Computed values

BeCdGe₂P₄ [I-4]
functional: PBEsol
elastic stiffness c13: 58.57 GPa
elastic stiffness c33: 127.6 GPa
elastic stiffness c44: 61.29 GPa
VRH Poisson's ratio: 0.252
isotropic aggregate V_P: 5.919 km s⁻¹
polycrystalline shear wave velocity: 3.410 km s⁻¹

orthorhombic CuGeO3 [Pmma]
functional: HSE03
remark: not the ground state
theoretical bandgap: 3.09 eV
measured: band gap = 3.5 eV (orthorhombic chain germanate, optical absorption)

KTaO3 [Pm-3m]
functional: HSEsol
theoretical min. direct gap: 4.193 eV
measured: smallest direct gap = 4.15 eV (295 K, spectroscopic ellipsometry)

NbRuCuAl [F-43m]
functional: r²SCAN
elastic stiffness c44: 84.68 GPa
VRH Poisson's ratio: 0.387
isotropic aggregate V_P: 5.710 km s⁻¹
polycrystalline shear wave velocity: 2.449 km s⁻¹
elastic-constant Debye temperature T_D: 338.5 K